We ran PET-OMAD-S (machine-learned potential) on α-tungsten hemicarbide in P-3m1, No. 164 and found that its volume is 12.4 Å³/atom.
When PtTl4 in Im-3m, No. 229 (external pressure of 2 GPa) is calculated with r²SCAN, the density of states within about 0.2 eV of the Fermi level is 0.588 states/eV per atom.
When Mg3HgO4 in Cmmm is calculated with PBE+D3(BJ), the volume is 10.9 Å³/atom.
We ran r2SCAN+rVV10 on YLu3Ni4Sb4 in P-43m, No. 215 (external pressure of 3 GPa) and found that its volume is 19.6 Å³/atom.
When AuSn8Sb in C222, No. 21 is calculated with PW91, the density of states within about 0.2 eV of the Fermi level is 0.533 states/eV per atom.
When yttrium monoaluminate (YAlO3) in P3m1, No. 156 is calculated with SevenNet-0+D3(BJ) (machine-learned potential), the formation energy is -3.10 eV/atom. As measured, YAlO3 (perovskite, Pnma) has a formation enthalpy of -1813.4 kJ/mol, or -3.7589 eV/atom (298 K).
When YSc2InN4 in R3m, No. 160 (biaxial ε∥ = -1.2%, (0001) plane) is calculated with GGA-PBEsol, the lattice constant a is 3.242 Å, the lattice constant c is 31.84 Å, the density is 6.007 g/cm³, the mean distance to the nearest neighbour is 2.274 Å, the shortest distance from In to its first shell of neighbours is 2.301 Å and the longest distance from In to its first shell of neighbours is 2.327 Å.
When a 2D slab of carbon (C) (uniaxial ΔL/L0 = -1% along the in-plane direction orthogonal to a shortest lattice vector) is calculated with rSCAN, the work function is 4.29 eV.
We ran DFT-LDA on Ba2ZrTiO6 in P4/mmm, No. 123 (+2% [110] uniaxial strain) and found that its volume is 13.4 Å³/atom.
We ran r²SCAN on titanium orthosilicate (TiSiO4) in F-43m, No. 216 (external pressure of 4 GPa) (remark: doubtful) and found that its hole mass (harmonic mean over directions) is 1.645 m_e.
We ran GGA-PBE on HfSi3O8 in C2/m, No. 12 (in the GeSi3O8 lattice) and found that its hole mass (harmonic mean over directions) is 1.429 m_e.
We ran PBEsol+U on ferruccite (NaBF4) in Cmcm and found that its volume is 11.7 Å³/atom. Measurements on it find a volume of 12.11 Å³/atom (diffraction).
When GeSc2S4 in I-4m2 is calculated with GGA-PBE, the formation energy is -1.34 eV/atom.
We ran GGA-PBE on TaNbW2S8 in Cmmm (remark: doubtful: it includes the strain energy of another functional's geometry) and found that its formation energy is -0.68 eV/atom.
We ran GFN1-xTB (tight binding) on Ti3SiO8 in C2/m, No. 12 (biaxial ε∥ = +1.6%, (001) plane) (remark: doubtful) and found that its electron effective mass is 1.71 m_e.
When a 2D slab of ZrTiS6 is calculated with GGA-PBEsol (remark: doubtful), the electron affinity is 5.23 eV.